V<sub>2</sub>Se<sub>2</sub>Te (space group R3m, #160)
functional: rev-vdW-DF2
E<sub>f</sub>: -0.4 eV/atom

β-Si3N4 (space group P63/m), +1% uniaxial strain along [0001], other dimensions held
functional: DFT (PBE)
lowest zone-centre optic mode frequency (negative when imaginary): 175.7 cm-1
direction-averaged optical dielectric constant: 4.285
static refractive index n(0) averaged over directions: 2.070
refractive index difference n<sub>e</sub> − n<sub>o</sub>: 0.028
measured: Si3N4 (β, P63/m): refractive index = 2.05 (at 589 nm, least principal value, depends strongly on additives or impurities); unstrained Si3N4 (P63/m): electronic permittivity = 4

TiWO<sub>4</sub> (space group Cmmm, #65), +1.5% [001] uniaxial strain
functional: PET-OMAD-S (machine-learned potential)
total energy per atom referenced to zero strain: 2.103 meV per atom
σ<sub>uniaxial</sub> (tensile > 0): 4.126 GPa

baddeleyite-type HfO<sub>2</sub>, ε<sub>biax</sub> = +1.5% in the (001) plane
functional: HSE06@PBE
calculated energy gap: 5.8 eV
measured: unstrained HfO2 (monoclinic, P21/c): band gap = 6.0 eV (approximate)

InB<sub>3</sub>N<sub>4</sub> (space group P-43m, #215)
functional: rSCAN
remark: doubtful
directionally averaged hole effective mass (harmonic mean): 0.916 m_0

Si<sub>8</sub>C<sub>7</sub>Ge (space group Pm, #6), +0.75% [010] uniaxial strain
functional: DFT (PBEsol)
density of states within about 0.4 eV of the Fermi energy: 0.081 states/eV per atom
total energy per atom referenced to zero strain: 0.679 meV per atom
σ<sub>uniaxial</sub> (tensile > 0): 2.578 GPa

L12 PtNi3 (space group Pm-3m)
functional: DFT (PBEsol)
Fermi-level density of states: 1.720 states/eV per atom
mean carrier speed at the Fermi energy: 2.256 10⁵ m/s
spin polarization near E<sub>F</sub>: -67.60 %
maximum site-projected spin moment: 0.724 μB

AlScMgO<sub>4</sub> (space group R3m, #160), at 2 GPa
functional: rigid-ion Morse (force field)
average volume per atom: 11 Å³ per atom

α-FeSO<sub>4</sub> (space group Cmcm, #63), -2.4% [100] uniaxial strain
functional: PBE+U
maximum site-projected spin moment: 3.618 μB
measured: unstrained FeSO4 (orthorhombic, Cmcm): ordered moment = 4.1 μB (for Fe, 4.2 K)

PbCP2H5I3 (space group Amm2)
functional: LAK
remark: doubtful: it includes the strain energy of another functional's geometry
E<sub>f</sub>: -0.1 eV/atom

GdWB4 (space group Pbam)
functional: PBE+U
maximum site-projected spin moment: 6.860 μB

TiZnLi<sub>2</sub>H<sub>8</sub> (space group P-1, #2)
functional: DFT (PBEsol)
calculated energy gap: 1.2 eV

Ca<sub>3</sub>PI<sub>3</sub> (space group Pm-3m, #221)
functional: GW (G₀W₀@PBEsol)
calculated minimum vertical band gap: 2.613 eV

hcp Hf, ε<sub>biax</sub> = +0.75% in the (10-10) plane
functional: DFT (PBEsol)
remark: without LO-TO splitting
ω<sub>max</sub>(Γ): 98 cm-1

CoIr<sub>2</sub>Ru (space group C2/m, #12), ε<sub>biax</sub> = +0.8% in the (001) plane
functional: DFT (PBE)
density of states within about 0.2 eV of the Fermi energy: 1.167 states/eV per atom
mean carrier speed at the Fermi energy: 4.130 10⁵ m/s
spin polarization near E<sub>F</sub>: -10.65 %
maximum site-projected spin moment: 1.316 μB
total energy per atom referenced to zero strain: 3.049 meV per atom
mean biaxial stress (tension positive): 4.524 GPa

MnBi (space group P63/mmc), -2.25% biaxial strain in the (11-20) plane
functional: revTPSS
net magnetic moment μ: 1.7 μB/atom
measured: MnBi (P63/mmc): net moment = 2.05 μB/atom (at 5 K, by magnetometry, on a single crystal)